When V4LiO8 (Pm, monoclinic) is calculated with r2SCAN+U, the cell volume per atom is 10.3 Å3/atom.

We ran r2SCAN meta-GGA on ZrLaSiH (P4/nmm, tetragonal) and found that its cell volume per atom is 19.8 Å3/atom.

When Ir2Hf3 (P4/mbm, tetragonal) is calculated with DFT (PBE), the mass density is 15.86 g/cm³, the formation energy ΔE_cp relative to the most competing phases is 122 meV atom⁻¹, the cohesive energy (E_coh) is 7.47 eV atom⁻¹ and the total DOS at the Fermi energy is 1.14 per eV per atom.

We ran r2SCAN meta-GGA on Ta2LiNaO6 (I4/mmm, tetragonal) and found that its computed minimum direct energy gap is 3.04 eV.

When HfYO2N (Pna21, orthorhombic) is calculated with r2SCAN meta-GGA, the mass density is 8.11 g/cm³ and the cohesive energy (E_coh) is 7.31 eV atom⁻¹.

When Ni7La3B2 (R-3m, rhombohedral) is calculated with r2SCAN meta-GGA, the net magnetic moment μ is 0.00 Bohr magnetons per atom.

When USi3O9 (P-6c2, hexagonal) is calculated with r2SCAN+rVV10, the mass density is 3.67 g/cm³ and the cohesive energy (E_coh) is 6.55 eV atom⁻¹.

We ran r2SCAN+U on LiTiVO4 (P41) and found that its cell volume per atom is 10.4 Å3/atom.

We ran r2SCAN+rVV10 on a (0001) slab of ilmenite-type BiNaO3 (against: water) and found that its semilocal ionization energy is 6.07 eV and its semilocal electron affinity χ = E_vac − E_C is 4.35 eV.

When SnTaCs3Sb4 (P21, monoclinic) is calculated with HSE06 hybrid DFT, the computed minimum direct energy gap is 1.08 eV.

We ran HSEsol on ZnCuNaS2 (P3m1, trigonal) and found that its ΔE_f is -0.87 eV atom⁻¹.

When ThTi2O6 (C2/m) is calculated with DFT (PBE), the mass density is 5.96 g/cm³, the formation energy ΔE_cp relative to the most competing phases is 0 meV atom⁻¹ and the cohesive energy (E_coh) is 7.28 eV atom⁻¹. Experimentally, it has a density of 6.13 g/cm³ (synthetic, calcined hydroxides, X-ray diffraction).

When Ca6NiZnSn (Immm) (no spin) is calculated with r2SCAN meta-GGA, the cell volume per atom is 29.4 Å3/atom.

When AlBePt6 (Fm-3m, cubic) is calculated with r2SCAN meta-GGA, the net magnetic moment μ is 0.00 Bohr magnetons per atom.

We ran r2SCAN+rVV10 on Nd3Pt3Sb4 (I-43d) (remark: 4f levels left out) and found that its computed E_gap is 0.00 eV.

When LiH (F-43m, cubic) is calculated with DFT (PBE), the modulus of rigidity (G) is 16.3 GPa and the Young modulus is 41 GPa. Experiment gives LiH (Fm-3m) a shear modulus of 35.6 GPa (powder, ultrasonic pulse-echo) and a Young's modulus of 79.3 GPa (polycrystal, 298 K, 7Li isotope, Voigt average of single-crystal constants, ultrasound).